DFT results

Q: What does PET-OMat-S (machine-learned potential) give for GdYPt2Bi2 (R3m)?
A: The K_0 is 84 GPa.

Q: What does GGA-PBE give for HfSnO4 (P2/c) (-3.6% biaxial strain in the (010) plane)?
A: The longest Hf bond length in the first coordination shell is 2.097 Å and the ε_⊥ (normal to the (010) plane) is 4.290 %.

Task: estimate the r²SCAN result for CdSSe₄Zn₄ (Imm2) (+3.6% shear, axes [001] and [100]).
Answer: average electron effective mass 0.13 m_e

Q: What does r²SCAN+D3(BJ)-ATM give for YGa3O6 (R3) (-1% biaxial strain in the (0001) plane)?
A: The V/N is 10 Å^3/atom.

Task: estimate the HSE result for HfO₈Si₂Zr (I4̄) (+2% [001] uniaxial strain).
Answer: calculated direct band gap 6.391 eV

Task: estimate the DFT-LDA result for melilite-type Ba₂CdGe₂O₇ (lattice fixed to that of Ba₂ZnGe₂O₇).
Answer: hole effective mass (harmonic mean over directions) 1.537 m_e

Q: What does r²SCAN give for a sheet of GeS₂Sb₂Te₂ (isotropic in-plane strain of -0.8%)?
A: The hole effective mass (harmonic mean over directions) is 2.933 m_e.

Task: estimate the HSE06@PBE result for CdGe₂O₄Zn (Cm).
Answer: calculated direct band gap 2.794 eV

Q: What does PBE+D3 give for Al₂O₆SnSr (I4̄2m) (at 6 GPa)?
A: The calculated bandgap energy is 1.1 eV.

Task: estimate the r²SCAN result for SrPb2TeO6 (Fm-3m).
Answer: calculated direct band gap 2.647 eV

Task: estimate the GGA-PBEsol result for BiLi₂O₆V (R3).
Answer: V/N 11 Å^3/atom

Q: What does WC give for defect chalcopyrite Ga₂HgSe₄?
A: The calculated bandgap energy is 0.9 eV.
When it is measured, the band gap is 1.95 eV (single crystal, photoelectric measurements).

Q: What does HSEsol give for ScGaN2 (P-4m2)?
A: The calculated direct band gap is 4.013 eV.

Q: What does GGA-PBE give for BaHf₂O₆Sr (Cmmm)?
A: The K_0 is 150 GPa.

Task: estimate the DFT-LDA result for CdS (P3₂21).
Answer: calculated bandgap energy 0.7 eV
Experiment gives CdS (phase not stated) a band gap of 2.4 eV (bulk crystal).

Q: What does PET-OMat-S (machine-learned potential) give for CrN₂Ta₂W (P4mm)?
A: The K_0 is 309 GPa.

Task: estimate the GGA-PBE result for Co6GeSi5 (Pmm2).
Answer: average DOS within approximately ±0.4 eV of the Fermi level 0.688 states/eV per atom, spin polarization near the Fermi level -2.94 % and maximum atom-resolved spin moment 0.404 Bohr magnetons

Task: estimate the GGA-PBEsol result for delafossite AgInO₂.
Answer: G_H 31.62 GPa, Young's modulus (Voigt–Reuss–Hill average) 87.42 GPa, single-crystal elastic constant C11 170.6 GPa, single-crystal elastic constant C12 73.18 GPa and single-crystal elastic constant C13 90.61 GPa

Task: estimate the MACE-MPA-0 (machine-learned potential) result for As₃GaInSc (I4mm).
Answer: K_0 56 GPa

Task: estimate the PET-OMAD-S (machine-learned potential) result for GeO₆Si₂ (C222) ((010) plane strained biaxially by -0.8%).
Answer: V/N 15 Å^3/atom

Q: What does DFT-LDA give for FeNiS₄ (P2/m) (+1% [100] uniaxial strain)?
A: The unit-cell edge length a is 4.490 Å, the unit-cell parameter b is 3.374 Å, the lattice parameter c is 5.355 Å, the density is 4.972 g/cm³, the nearest-neighbor distance averaged over all atoms is 2.186 Å and the shortest S–neighbor distance in the first coordination shell is 2.114 Å.

Q: What does PW91 give for Fe2Cu2InAl (P-6m2) (at 10 GPa)?
A: The N(E_F) is 0.979 states/eV per atom, the spin polarization near the Fermi level is -64.21 % and the maximum atom-resolved spin moment is 2.129 Bohr magnetons.

Q: What does GGA-PBEsol give for willemite-II Si3N4 (I-43d) (+1.5% uniaxial strain along [111], other dimensions held)?
A: The elastic strain energy is 3.343 meV per atom and the uniaxial stress (tension positive) is 7.714 GPa.

Q: What does GGA-PBEsol give for F₂STa (P4/mmm)?
A: The Debye temperature from elastic constants is 370.1 K.

Task: estimate the SevenNet-l3i5 (machine-learned potential) result for Nb5C2N3 (R-3m) (+2.4% biaxial strain in the (0001) plane).
Answer: V/N 11 Å^3/atom

Task: estimate the r²SCAN result for MoS₈Ta₂Ti (Pmm2).
Answer: average DOS within approximately ±0.4 eV of the Fermi level 0.574 states/eV per atom

Q: What does GGA-PBEsol give for AlRu (Pm3̄m) (lattice fixed to that of NiAl)?
A: The K_0 is 354 GPa.
As measured, unstrained AlRu (Pm-3m) has a bulk modulus of 208 GPa (polycrystal, experimental column of Table 8).

Q: What does HSE06@PBE give for C₂N₄OY₂ (C2/c) ((001) plane strained biaxially by +1%)?
A: The calculated direct band gap is 4.973 eV.

Task: estimate the GGA-PBE result for BiCl₉Na₃Sb (P3m1).
Answer: heat of formation -1.2 eV/atom

Task: estimate the r²SCAN result for Cd4ZnSe5 (I-4m2) (+1.6% uniaxial strain along [001]).
Answer: calculated bandgap energy 1.1 eV

Task: estimate the rev-vdW-DF2 result for Cd₂F₆Zn (Immm) (at 12 GPa).
Answer: average electron effective mass 0.38 m_e

Q: What does RPBE give for Al₅Cu₂NiRh₂ (C2/m) (+1.6% [010] uniaxial strain)?
A: The V/N is 15 Å^3/atom.